We ran hybrid DFT (HSE06) on PbHgF4 in P4/mmm and found that its calculated smallest valence-to-conduction band separation at the same k-point is 4.04 eV. When tetragonal MnVO4 in I41md is calculated with r2SCAN+U, the formation enthalpy is -2.17 eV per atom. When orthorhombic K2AgInBi2 in Ibam is calculated with DFT (r2SCAN), the ρ_calc is 5.92 g/cm³, the signed distance to the hull of all other phases (positive above) is 25 meV atom⁻¹, the crystal binding energy relative to isolated atoms is 2.28 eV per atom and the density of states at the Fermi level is 0.11 per eV per atom. When tetragonal Rb3Mn2CAs2 in I4/mmm is calculated with DFT (r2SCAN), the calculated VBM–CBM gap is 1.34 eV. When triclinic bromine(I) chloride in P-1 is calculated with hybrid DFT (HSE06), the calculated VBM–CBM gap is 1.50 eV. We ran DFT (r2SCAN) on LaRuGe in P4/nmm and found that its calculated VBM–CBM gap is 0.00 eV. When BaZnF4 in Cmc21 is calculated with DFT (PBE), the volume is 15.7 Å³/atom. In experiments on BaZnF4 (Cmc21), the volume is 14.81 Å³/atom (100 K, diffraction). When Sc5Ni4Cd in P4/mmm is calculated with DFT (r2SCAN), the bulk elastic modulus is 101 GPa. When β-NaFeO2-type zinc germanium dinitride is calculated with DFT (r2SCAN), the formation enthalpy is -0.32 eV per atom. When cubic K4VI6 in Im-3m is calculated with r2SCAN+rVV10, the volume is 43.1 Å³/atom. We ran r2SCAN+rVV10 on CuAlTe2 in I-42d and found that its formation enthalpy is -0.40 eV per atom. We ran r2SCAN+rVV10 on monoclinic potassium trichlorogermanate in P21/m and found that its ρ_calc is 2.62 g/cm³, its signed distance to the hull of all other phases (positive above) is -33 meV atom⁻¹ and its crystal binding energy relative to isolated atoms is 3.33 eV per atom.